Simulation summary

Compound  Symmetry  Theory  Remark  Result  experimental value
Sc5AuSb2  Pbam  r2SCAN  -  principal EFG component Vzz at the Sb site 2.22 ×10²¹ V/m²; ηQ(Sb) 0.10; unsigned quadrupole coupling constant (QCC) of Sb 29.2 MHz; highest ν_NQR(Sb) 8.73 MHz  -
SrCa8Pd6  R-3  r2SCAN  -  Sr 4d projected DOS at the Fermi level (states/eV per Sr atom) 0.46; Ca 3d projected DOS at the Fermi level (states/eV per Ca atom) 0.33; Pd 4d projected DOS at the Fermi level (states/eV per Pd atom) 0.071  -
C6H15BaO13P3  P-1, triclinic  r2SCAN+rVV10  -  energy offset between the first and second valence bands 0.18 eV  -
C20H15BrO3S  P21, monoclinic  r2SCAN+rVV10  -  electron band mass 46.00 m_e  -
KAg2SbS4  I-42m, tetragonal  r2SCAN+rVV10  -  5p orbital population per Sb atom (occupied states) 2.5; 3p orbital population per S atom (occupied states) 4.8; mean energy of the filled sulfur 3p states measured from the valence band edge -3.29 eV  -
ErLuAg2O4  P-3m1  r2SCAN  -  formation energy from the elements -2.51 eV atom⁻¹  -
Ca2AuZn3Ge4  P-4m2, tetragonal  r2SCAN  -  L* 75; CIE a* 3; CIE b* -4; chroma C* 5  -
Ce2PuS6  Immm, orthorhombic  r2SCAN  -  5d orbital population per Ce atom (occupied states) 2.0; 4f orbital population per Ce atom (occupied states) 1.1; mean energy of the filled cerium 4f states measured from the valence band edge -0.99 eV; 6d orbital population per Pu atom (occupied states) 2.3; 5f orbital population per Pu atom (occupied states) 5.1; mean energy of the filled plutonium 5f states measured from the valence band edge -1.33 eV  -
Rh5Ir  C2/m, monoclinic  r2SCAN  -  ε2 at 3 eV excluding the intraband (Drude) term 16; ε2 at 5 eV excluding the intraband (Drude) term 3.9  -
K7TaAs4  Pmn21, orthorhombic  HSE06  -  calculated electronic band gap 1.88 eV  band gap = 1.8 eV
MgPd2Al3  P6/mmm, hexagonal  r2SCAN  -  single-crystal elastic constant C11 189 GPa; single-crystal elastic constant C12 77.1 GPa; single-crystal elastic constant C13 69.6 GPa; single-crystal elastic constant C33 235 GPa; single-crystal elastic constant C44 54.9 GPa  -
Rb2AgHg  P21/m  r2SCAN  -  reflectance at 450 nm 42 %; reflectance at 550 nm 36 %; reflectance at 633 nm 37 %; reflectance at 650 nm 35 %  -
Zr3BBi  Cmcm  r2SCAN  -  formation energy from the elements -0.60 eV atom⁻¹  -
C15H18ClIN2O2Pt  P-1  r2SCAN+rVV10  -  dNN(H–C) 1.08 Å; dNN(C–O) 1.22 Å; dNN(N–C) 1.33 Å; dNN(N–Pt) 2.03 Å; dNN(Pt–Cl) 2.32 Å; dNN(Pt–I) 2.79 Å  -
Co2PdSe4  Fd-3m, cubic  r2SCAN  -  ε2 at 3 eV excluding the intraband (Drude) term 12; ε2 at 5 eV excluding the intraband (Drude) term 2.8  -
C13H15FN2O3  P-1, triclinic  r2SCAN+rVV10  -  2p orbital population per N atom (occupied states) 2.6; mean energy of the filled nitrogen 2p states measured from the valence band edge -5.91 eV; 2p orbital population per F atom (occupied states) 5.4; mean energy of the filled fluorine 2p states measured from the valence band edge -4.28 eV  -
Au3Sn2Sb2  C2/m, monoclinic  r2SCAN+rVV10  -  single-crystal elastic constant C46 9.7 GPa  -
TiNb6Rh  Cmmm, orthorhombic  r2SCAN  -  ε2 at 3 eV excluding the intraband (Drude) term 17; ε2 at 5 eV excluding the intraband (Drude) term 14  -
SrMoON2  P1, triclinic  HSE06  -  calculated electronic band gap 1.75 eV  -
InGa2Te4  I-42m, tetragonal  r2SCAN+rVV10  -  reflectance at 450 nm 38 %; reflectance at 550 nm 33 %; reflectance at 633 nm 27 %; reflectance at 650 nm 26 %  -
Ba2WO5  Pnma, orthorhombic  r2SCAN  -  single-crystal elastic constant C11 136 GPa; single-crystal elastic constant C12 44.9 GPa; single-crystal elastic constant C13 59.3 GPa; single-crystal elastic constant C22 183 GPa; single-crystal elastic constant C23 64.4 GPa; single-crystal elastic constant C33 163 GPa  -
K3Mn2F7  I4/mmm  r2SCAN+U shifted to the HSE06 gap  -  photon energy hν at the 1 per micron onset of direct absorption 6.53 eV; calculated absorption edge offset above Eg 1.55 eV; photon energy hν at the 10 per micron onset of direct absorption 7.71 eV; α at 589 nm (direct transitions only) 0.00 per μm; ideal solar cell efficiency for a 0.5 μm thick absorber with direct absorption only 0.0 %  -
Pb2(BO3)Br  P321, trigonal  r2SCAN shifted to the HSE06 gap  -  refractive index n (λ → ∞) 2.00; electronic dielectric constant 4.01; refractive index at 589 nm 2.07; long-wavelength birefringence 0.020; optical anisotropy Δn (589 nm) 0.025; constringence 21  -
Sc4Hf2Zr  Immm  r2SCAN  -  principal EFG component Vzz at the Hf site -15.2 ×10²¹ V/m²; ηQ(Hf) 0.41; unsigned quadrupole coupling constant (QCC) of Hf 1238 MHz; highest ν_NQR(Hf) 261 MHz; principal EFG component Vzz at the Zr site -5.89 ×10²¹ V/m²; ηQ(Zr) 0.92  -
Sr4Ir2In3  C2/m, monoclinic  r2SCAN  -  average volume per atom 29.7 A^3/atom  -
ordered Hf2NiSb0.5P0.5  Pm, monoclinic  r2SCAN  -  principal EFG component Vzz at the Sb site 3.03 ×10²¹ V/m²; ηQ(Sb) 0.10; unsigned quadrupole coupling constant (QCC) of Sb 39.8 MHz; highest ν_NQR(Sb) 11.9 MHz; principal EFG component Vzz at the P site 1.09 ×10²¹ V/m²; ηQ(P) 0.88  -
V13Rh3  Amm2, orthorhombic  r2SCAN  -  ε2 at 3 eV excluding the intraband (Drude) term 25; ε2 at 5 eV excluding the intraband (Drude) term 10  -
AuBr2  P-1  HSE06  -  calculated electronic band gap 1.14 eV  -
BaAlBi2  Cmcm, orthorhombic  r2SCAN+rVV10  -  5p orbital population per Ba atom (occupied states) 6.0; occupied Ba 5p band centre relative to EF -14.40 eV; 3p orbital population per Al atom (occupied states) 2.1; 6s orbital population per Bi atom (occupied states) 1.7; occupied Bi 6s band centre relative to EF -10.98 eV; 6p orbital population per Bi atom (occupied states) 3.8  -
Ba4CaCu2O6(CO3)  Amm2, orthorhombic  r2SCAN  Its Cu is formally divalent, but has no moment here. Opposed spins weren't tried, and may lie lower and have a far wider gap, so this state and its values may be false  single-crystal elastic constant C44 36.5 GPa; single-crystal elastic constant C55 29.7 GPa; single-crystal elastic constant C66 14.1 GPa  -
ordered BaZn2Ge0.5Si1.5  P-4m2, tetragonal  r2SCAN  -  ε2 at 3 eV excluding the intraband (Drude) term 20; ε2 at 5 eV excluding the intraband (Drude) term 7.7  -
C36H34O4  P-1, triclinic  r2SCAN+rVV10  -  2p orbital population per C atom (occupied states) 2.8; mean energy of the filled carbon 2p states measured from the valence band edge -5.46 eV; 1s orbital population per H atom (occupied states) 0.7; mean energy of the filled hydrogen 1s states measured from the valence band edge -6.03 eV; 2p orbital population per O atom (occupied states) 4.3; mean energy of the filled oxygen 2p states measured from the valence band edge -5.10 eV  -